First-principles data

TbB₄ (#127)
functional: LDA
cell volume per atom: 9.8 Å³ per atom
measured: volume 10.22 Å³/atom (diffraction)

CrP₄ (#15)
functional: B3LYP
remark: in its own antiferromagnetic order
net magnetization: 0.00 μB per atom